Computed values

Crystal	Symmetry	experiment	Method	Remark	Result
AlMnCu2 Heusler alloy	-	ordered moment 3.7 μB (for Mn, 77 K, neutron diffraction)	vdW-DF2	-	local spin moment on Mn 3.43 μ_B
α-MnAs	P6_3/mmc, no. 194	ordered moment 3.3 μB (for Mn, at 4 K, by neutron diffraction)	r2SCAN	-	local spin moment on Mn 3.74 μ_B
Mn2CaO4 marokite	-	ordered moment 3.6 μB (orthorhombic, for Mn, 4.2 K)	B3LYP	-	local spin moment on Mn 3.24 μ_B
Sn2Mn	I4/mcm, no. 140	ordered moment 2.3 μB (tetragonal, for Mn, neutron diffraction)	AM05	-	local spin moment on Mn 2.19 μ_B
MnSO4	Cmcm	ordered moment 4.8 μB (orthorhombic, for Mn, 4.2 K)	r2SCAN	-	local spin moment on Mn 4.21 μ_B
tetragonal Mn2B	-	-	SCAN	-	local spin moment on Mn 2.56 μ_B; local spin moment on B 0.00 μ_B
C14 Mn2Sc	P6_3/mmc, no. 194	-	vdW-DF3-opt2	-	local spin moment on Mn 1.03 μ_B
MnPSe3	R-3, no. 148	ordered moment 3.6 μB (for Mn, 1.5 K, neutron powder diffraction)	revPBE+D3	D3 may have made this false	local spin moment on Mn 4.12 μ_B
perovskite RbMnF3	Pm-3m	-	PBE0	-	local spin moment on Mn 4.28 μ_B
WMnO4	P2/c, no. 13	ordered moment 4.6 μB (for Mn, at a low temperature, by neutron powder diffraction, on a polycrystal)	vdW-DF-cx	-	local spin moment on Mn 3.88 μ_B
Mn2Mo3O8	P63mc	ordered moment 4.3 μB (for Mn, 4.2 K, neutron powder diffraction)	revPBE	-	local spin moment on Mn 4.02 μ_B; local spin moment on Mo 0.01 μ_B